DFT results

PBE+rVV10L run on cubic Li2AuGa in F-43m, #216, (110) surface, 4.4 Å slab finished: density of states within about 0.2 eV of the Fermi level = 0.237 states/eV per atom
r2SCAN+rVV10 run on galena (PbS) in Fm-3m, (001) surface, 15.1 Å film finished: ionization energy = 4.40 eV; vs experimental value: PbS (Fm-3m): ionisation energy = 5 eV (photoemission threshold)
vdW-DF-C09 run on HfPtS2Se2 in Pm, Sb substituting for Se (next to 2 Hf and 1 Pt), 1 in 8 finished: computed widest gap near the Fermi level = 0.236 eV, computed gap between filled and empty levels = 0.000 eV
WC run on face-centered cubic nickel, (001) surface, 6.9 Å slab finished: density of states within about 0.2 eV of the Fermi level = 1.775 states/eV per atom, spin polarisation near the Fermi level = -81.02 %, largest spin moment on one atom = 0.734 μB
PET-MAD-S 1.6 (machine-learned potential) run on α-diniobium carbide in Pnma, #62 finished: volume = 14.1 Å³ per atom
DFT-PBEsol run on rocksalt lead telluride in Fm-3m, #225, (001) surface, 12.9 Å slab (remark: doubtful: the k-points may have missed a band edge, or a crossing of bands) finished: electron affinity = 3.54 eV; vs experimental value: PbTe (Fm-3m): electron affinity = 4.6 eV
PBE+D3(BJ) run on monoclinic As2SSeBrCl in Pm, #6 finished: formation energy = -0.42 eV per atom
DFT-PBEsol run on orthorhombic PbCaTi2O6 in Pmm2, #25, neutral O vacancy (site 4 of 4), calculated in a cell of 30 atoms finished: largest shift of a host atom = 0.172 Å
rev-vdW-DF2 run on Ge2SbGaTe5 in P3m1, Mg substituting for Ga, 1 in 4 finished: density of states within about 0.4 eV of the Fermi level = 0.330 states/eV per atom
hybrid DFT (HSE06) run on hexagonal WMoS2Se2 in P-6m2, #187, (0001) biaxial strain ε_∥ = -1.5%, ordered-cell indexing finished: computed widest gap near the Fermi level = 1.448 eV, computed gap between filled and empty levels = 1.448 eV; vs experimental value: WMoS2Se2 (alloy, P63/mmc): optical gap = 1.74 eV (nanostructure, UV-Vis absorbance)
BLYP run on Ru5Si3 in Pbam, (100) surface, 10.4 Å film finished: work function = 3.98 eV
DFT (LDA) run on CrB-type nickel monoboride, (001) surface, 7.4 Å slab finished: work function = 5.49 eV
PBE+D3 run on trigonal ordered Ga0.5Al0.5As in P3m1, #156 (remark: doubtful: it includes the strain energy of another functional's geometry) finished: formation energy = -0.43 eV per atom
DFT-PBE run on cubic CsKCd2Cl6 in Fm-3m, #225 (remark: doubtful) finished: hole mass (harmonic mean over directions) = 0.574 m_e
SCAN run on hexagonal In2MnFeO6 in P-6m2, #187 (remark: not the ground state) finished: density of states within about 0.4 eV of the Fermi level = 0.087 states/eV per atom, spin polarisation near the Fermi level = -27.68 %, largest spin moment on one atom = 4.093 μB
DFT (r2SCAN) run on hexagonal KSnAs in P63mc, #186, neutral O interstitial defect, calculated in a cell of 24 atoms finished: largest shift of a host atom = 0.335 Å
DFT (LDA) run on 2H-NbS2 in P63/mmc, sheet, 3 layers finished: density of states within about 0.2 eV of the Fermi level = 0.851 states/eV per atom
DFT (r2SCAN) run on IrPtGeSi in Pm, Zn substituting for Pt (10-fold site), under -1.5% of biaxial strain in the (001) plane (on the ordered crystal's own axes), 25% Zn finished: density of states within about 0.4 eV of the Fermi level = 0.258 states/eV per atom
DFT (LDA) run on Mg2Cu in Fddd, (010) surface, 4.5 Å film (remark: doubtful: it includes the strain energy of another functional's geometry) finished: surface energy = 1.06 J/m²
DFT-PBE run on monoclinic Au2PTe3I2 in Pm, #6 finished: formation energy = -0.08 eV per atom
DFT (r2SCAN) run on alpha-tin in Fd-3m, #227 finished: density of states within about 0.4 eV of the Fermi level = 0.054 states/eV per atom
DFT (LDA) run on tetragonal TiGeSb in P4/nmm, #129, (100) surface, 3.7 Å slab finished: computed band gap = 0.00 eV
optB88-vdW run on rhombohedral MgPtO2 in R-3m, #166, neutral antisite Pt on the Mg sublattice, 28-atom supercell, referenced to the pure elements (remark: doubtful: it includes the strain energy of another functional's geometry) finished: formation energy = 3.23 eV
r2SCAN+D4 run on stishovite (silica) in P42/mnm, #136, (001) surface, 5.4 Å slab finished: ionization energy = 8.27 eV; vs experimental value: SiO2 (amorphous): ionisation energy = 9.4 eV